Calculated properties

We ran PBEsol on a neutral nickel monovacancy (V_Ni) in NiTi2 (Fm-3m) (simulation box of 24 atoms) and found that its average outward relaxation of the first-neighbor shell around the defect is -0.091 Å and its maximum host-atom displacement is 0.091 Å.

We ran PBEsol+D3(BJ) on a (010) slab of copper germanium selenide (Cu2GeSe3) (Cc) (film 17.9 angstroms in thickness) and found that its E_vac − E_VBM is 4.8 eV.

We ran rSCAN on TiFe (R-3m) and found that its density of states N(E) averaged over approximately EF ± 0.4 eV is 0.266 states/eV per atom.

We ran PBE on YSc5N6 (100) (C2/m) (film 4.9 angstroms in thickness) and found that its surface energy is 2.9 J m⁻².

When Hf2N2ClBr (R3m) is calculated with PBE, the conduction-band effective mass is 0.96 m_0.

We ran PBEsol on NaLaTe2 (R-3m) and found that its formation enthalpy is -1.4 eV/atom.

When the (001) surface of rock-salt AlAs (Fm-3m) (13.1 Å film) is calculated with PBEsol+SOC, the work function is 4.7 eV.

When CoAuSi2 (Pmn21) is calculated with PBE, the mean atomic volume is 14 Å³ per atom.

We ran PBEsol on wurtzite silicon carbide (10-10) (H-passivated thin film, t = 13.3 Å) and found that its E_vac − E_VBM is 4.9 eV.

We ran PBE on the (100) surface of rutile VO2 (P42/mnm) (9.1 Å film) and found that its work function is 5.6 eV. Experimentally, VO2 (P21/c) has a work function of 4.81 eV.

When SrZrAl2Ge2 (Imm2) is calculated with BLYP, the density of states N(E) averaged over approximately EF ± 0.2 eV is 0.272 states/eV per atom.

We ran r²SCAN on C14 zirconium dialuminide (P63/mmc) and found that its lattice parameter a is 5.275 Å, its c lattice constant is 8.739 Å, its density ρ is 4.579 g/cm³, its average nearest-neighbor distance is 2.766 Å and its shortest interatomic distance is 2.575 Å. In experiments on ZrAl2 (P63/mmc), a = 5.284, c = 8.75 Å (295 K, powder X-ray diffraction) and the density is 4.561 g/cm³ (X-ray density).

We ran PBE on a neutral Rb vacancy in RbKRhF6 (F-43m) (36-atom cell) and found that its total spin magnetic moment of the cell is 4.921 Bohr magnetons and its maximum local spin moment is 0.778 Bohr magnetons.

When substitutional yttrium on the calcium site (Y_Ca) in CaMg4Hf (P-6m2) (Y doping level: 25%) is calculated with PW91+SOC, the density of states N(E) averaged over approximately EF ± 0.4 eV is 1.004 states/eV per atom.

We ran PBE on a neutral nitrogen monovacancy (V_N) (site 5 of 6) in Ga5InN6 (P3m1) (simulation box of 48 atoms) (remark: doubtful) and found that its total spin magnetic moment of the cell is 0.500 Bohr magnetons and its maximum local spin moment is 0.015 Bohr magnetons.

We ran PET-OMat-S+D3(BJ) (machine-learned potential) on Bi6Sb2SeSTe10 (P1) and found that its GH is 17.39 GPa, its polycrystalline Young's modulus (Hill) is 44.61 GPa, its highest zone-center phonon frequency of the computed cell is 203.2 cm^-1 and its excess enthalpy over a mechanical mixture of Cm Bi3SbSeTe5 and Cm Bi3SbSTe5 is -0.032 meV/atom.